formula  space group  system  measured  functional  remark  volume [Å^3/atom]
triclinic ordered Sc$_{0.5}$In$_{0.5}$N  P$\bar{1}$, triclinic  -  -  PET-MAD-S 1.6 (machine-learned potential)  -  11.9
hexagonal Ag$_3$As  P6$_3$cm, hexagonal  +4.5% equibiaxial strain in (0001)  -  GGA-PBEsol  -  18.6
trigonal Te  P3121  +2.4% biaxial strain in the (0001) plane  unstrained Te (P3121): volume = 34.00 Å³/atom (diffraction)  PBE+D3  -  34.0
orthorhombic VMoTi$_2$Si$_4$  Pmm2, orthorhombic  -  -  GGA-PBE  -  14.5
wurtzite CdS  P6$_3$mc, hexagonal  -  volume = 25.12 Å³/atom (diffraction)  GGA-PBE  -  25.9
Au  Fm-3m  -  volume = 16.96 Å³/atom (diffraction)  r²SCAN  -  17.6
orthorhombic InSc$_6$N$_7$  Immm, orthorhombic  -  -  SevenNet-0+D3(BJ) (machine-learned potential)  -  11.4
monoclinic Zn$_2$CdMgTe$_4$  Pm, monoclinic  -1.5% equibiaxial strain in (001)  -  GGA-PBE  -  31.7
Cd3PSb  Pmm2  -  -  GGA-PBEsol  -  26.2
tetragonal CdPbS$_2$  P4/mmm, tetragonal  -  -  GGA-PBEsol  -  22.8
orthorhombic Al$_2$B$_3$N$_4$P  Imm2, orthorhombic  -  -  GGA-PBEsol  -  8.8
rhombohedral ordered Mg$_{0.25}$Zn$_{0.75}$O  R3m, rhombohedral  -  -  rigid-ion Morse (force field)  -  11.8
L11 PdPt  -  -  -  MS2  -  14.7
trigonal ordered Si$_{0.5}$Ge$_{0.5}$  P3m1, trigonal  -  -  GGA-PBEsol  -  21.9
orthorhombic Pb$_2$Au$_3$Ni  Pmna, orthorhombic  -  -  GGA-PBE  -  20.6
BiTaO4  Cmmm  -  BiTaO4 (Pnna): volume = 13.72 Å³/atom (diffraction)  MACE-MPA-0 (machine-learned potential)  -  14.6
rhombohedral ordered Ge$_{0.125}$Si$_{0.875}$  R3m, rhombohedral  +1% equibiaxial strain in (0001)  -  Tersoff (force field)  -  20.6
TiPdZn2  P4/mmm  +0.8% biaxial strain in the (100) plane  -  MACE-MPA-0 (machine-learned potential)  -  15.2
w-InN  -  +0.5% equibiaxial strain in (0001)  unstrained InN (P63mc): volume = 15.39 Å³/atom (diffraction)  GFN1-xTB (tight binding)  -  17.5
α-CoSO$_4$  -  -  CoSO4 (Pnma): volume = 11.45 Å³/atom (diffraction)  PBEsol+U  -  11.0
tetragonal ordered Sn$_{0.25}$Ge$_{0.625}$Si$_{0.125}$  I$\bar{4}$2m, tetragonal  +1% equibiaxial strain in (001)  -  GFN1-xTB (tight binding)  -  25.9
orthorhombic AlIn$_3$P$_2$As$_2$  Pmm2, orthorhombic  Pm site ordering  -  PET-OMat-S (machine-learned potential)  -  26.3
monoclinic NbTaCN  Pm, monoclinic  +1% equibiaxial strain in (001)  -  SevenNet-l3i5 (machine-learned potential)  -  11.5
Ba1 Ca1 O6 Ti2  #99  -  -  GGA-PBE  -  12.9
InTe  Fm-3m  at 1 GPa  InTe (Fm-3m) at ambient pressure: volume = 29.22 Å³/atom (diffraction)  GGA-PBEsol  -  28.4
monoclinic InAuCl$_4$  C2/m, monoclinic  at a pressure of 0.5 GPa  -  PBE+D3(BJ)  -  24.9
In5PAs4  I-4m2  -  -  r²SCAN  -  27.9
Co3NiSi8  C2/m  -0.5% uniaxial strain along [010]  -  GGA-PBEsol  -  12.5
monoclinic AlGaInP$_3$  Cm, monoclinic  at a pressure of 2 GPa  -  r²SCAN  -  21.6
tetragonal ordered Mn$_3$Sn$_{0.5}$Ge$_{0.5}$  P4/mmm, tetragonal  [100] axis strained uniaxially by +1%  -  SevenNet-l3i5 (machine-learned potential)  not the ground state  13.6
rhombohedral InCu  R$\bar{3}$m, rhombohedral  -  -  GGA-PBEsol  -  17.4
tetragonal FeCdMg$_2$O$_4$  P4/mmm, tetragonal  -  -  SevenNet-l3i5 (machine-learned potential)  -  12.3